PBE+D3 run on HoAu₃ (space group Pmmn) finished: atomic volume = 19 Å³ per atom [observed: volume = 19.13 Å³/atom (diffraction)]
HSE06+D3 run on eulytine-type Bi₄Ge₃O₁₂ finished: ε_∞ = 3.98 [observed: electronic permittivity = 4.33 (at room temperature, by infrared reflectivity, on a single crystal)]
vdW-DF3-opt2 run on C15 HfZn₂ (space group Fd3̄m) finished: net spin moment = 0.2 μB per atom
r²SCAN+D4 run on 1T-CrTe₂ finished: compressional wave velocity v_p = 2.99 km/s, transverse sound velocity v_t = 1.54 km/s, characteristic Debye temperature Θ = 168 K
r²SCAN0 run on NaCl-type YbS finished: static relative permittivity = 12 [observed: static permittivity = 9.6 (77 K)]
AM05 run on L12 YbIn₃ finished: compressional wave velocity v_p = 3.28 km/s, transverse sound velocity v_t = 1.95 km/s, characteristic Debye temperature Θ = 223 K
BEEF-vdW run on karrooite (MgTi₂O₅) finished: elastic constant C33 = 234 GPa, elastic constant C44 = 73.0 GPa, elastic constant C66 = 52.6 GPa
revPBE run on Ni3V2O8 (space group Cmce) finished: net spin moment = 0.2 μB per atom
MS2 run on cubic SiB₆ finished: atomic volume = 10 Å³ per atom [observed: volume = 10.06 Å³/atom (diffraction)]
PBE0 run on wulfenite (PbMoO₄) (remark: the highest polar mode's) finished: TO phonon frequency at Γ = 783 1/cm
vdW-DF3-opt2 run on spinel ZnGa2O4 (space group Fd-3m) finished: a = 8.392 Å [observed: a = 8.34 Å (H1_1 (spinel type), diffraction)]
r²SCAN+D4 run on orthorhombic SmCrO₃ (remark: in its own antiferromagnetic order; 4f moments left out) finished: net spin moment = 0.0 μB per atom